crystal & symmetry & case & functional & remark & result & observed \\
\hline
MgCaLi2Cl6 & #146 & - & DFT-PBEsol & - & second-order elastic constant C33 54.93 GPa; second-order elastic constant C44 17.66 GPa; νH 0.292; longitudinal wave velocity of the polycrystalline aggregate 4.864 km s⁻¹; transverse elastic wave velocity in the polycrystal 2.635 km s⁻¹; elastic-constant Debye temperature TD 316.9 K & - \\
ZnIrCo2 & #123 & - & BEEF-vdW & - & mean density of states in a window of roughly ±0.2 eV centred on EF 1.544 states/eV per atom; mean Fermi velocity ⟨vF⟩ 2.142 10⁵ m/s; spin polarization P close to the Fermi level -71.67 %; highest spin magnetic moment among all atomic sites 1.791 μ_B & - \\
bismuthinite (bismuth sulfide) & #62 & -2.4% uniaxial strain along [001] & DD-RSH-CAM+SOC & - & theoretical minimum vertical band gap 1.375 eV & Bi2S3 (Pnma): smallest direct gap = 1.7 eV (electrodeposited film) \\
NiMg & #123 & - & DFT-PBEsol & - & cell volume per atom 13.6 Å³ per atom & - \\
AlSb & F-43m & -1% uniaxial strain along [110] & PET-MAD-S 1.6 (machine-learned potential) & - & lowest optical-branch frequency at the BZ center (negative for an imaginary mode) 306.2 cm⁻¹; orientation-averaged phonon thermal conductivity at room temperature 47.87 W m-1 K-1; mean κ_lat of the monoisotopic crystal at room temperature 49.15 W m-1 K-1 & unstrained AlSb (F-43m): thermal conductivity = 56 W/(m K) (300 K) \\
CuCa2 & #139 & - & HISS & doubtful & mean density of states in a window of roughly ±0.2 eV centred on EF 0.731 states/eV per atom & - \\
HfTeCl2 & R3m & - & rev-vdW-DF2 & - & lowest optical-branch frequency at the BZ center (negative for an imaginary mode) 96.64 cm⁻¹ & - \\
SnCuAuMg & #216 & - & r²SCAN+rVV10 & - & enthalpy of formation -0.12 eV atom⁻¹ & - \\